Crystal; Space group; System; Functional; Result; experimental value
Cu3AsO4; Cm; spin-restricted; HSE06+D3; "computed minimum direct band gap 1.25 eV; crystallographic density Dx 5.91 g/cm^3"; -
TlBaCaY(C2O4)4·8H2O; I-4; -; HSE06 hybrid DFT; "computed minimum direct band gap 4.59 eV; computed energy gap including spin-orbit interaction 4.56 eV"; -
Hf3O5(TeO3); P-3; -; HSE06 hybrid DFT; computed minimum direct band gap 6.06 eV; -
sodium cadmium tantalum oxide (Na3Cd2TaO6); C2/m; -; HSE06 hybrid DFT; computed minimum direct band gap 4.07 eV; -
lutetium oxyfluoride; R-3m; -; HSE06 hybrid DFT; "computed minimum direct band gap 7.01 eV; computed energy gap including spin-orbit interaction 6.93 eV"; -
aluminum tantalum nitride (Al3TaN4); P6_3mc; -; r2SCAN meta-GGA; computed minimum direct band gap 0.56 eV; -
CuBS2; I-42d; -; r2SCANh; "computed minimum direct band gap 2.60 eV; crystallographic density Dx 4.09 g/cm^3; E_hull (compound itself excluded from the hull) -47 meV per atom"; band gap = 3.61 eV (powder, UV-Vis diffuse reflectance)
magnesium acetylide; P4_2/mnm; -; HSE06 hybrid DFT; computed minimum direct band gap 3.99 eV; -
thallium strontium oxide (Tl2SrO2); P6_3/mmc; -; HSE06 hybrid DFT; "computed minimum direct band gap 2.32 eV; computed energy gap including spin-orbit interaction 2.19 eV"; -
NaBr; F-43m; -; HSE06 hybrid DFT; computed minimum direct band gap 5.44 eV; NaBr (NaCl structure, Fm-3m): band gap = 7.5 eV (approximate value)
In(SeO4)(OH); P21/c; -; HSE06+D3; "computed minimum direct band gap 4.67 eV; computed energy gap including spin-orbit interaction 4.53 eV; crystallographic density Dx 4.81 g/cm^3; E_hull (compound itself excluded from the hull) 30 meV per atom"; -
zinc tin oxide (ZnSnO2); Pnnm; -; HSE06 hybrid DFT; computed minimum direct band gap 3.43 eV; -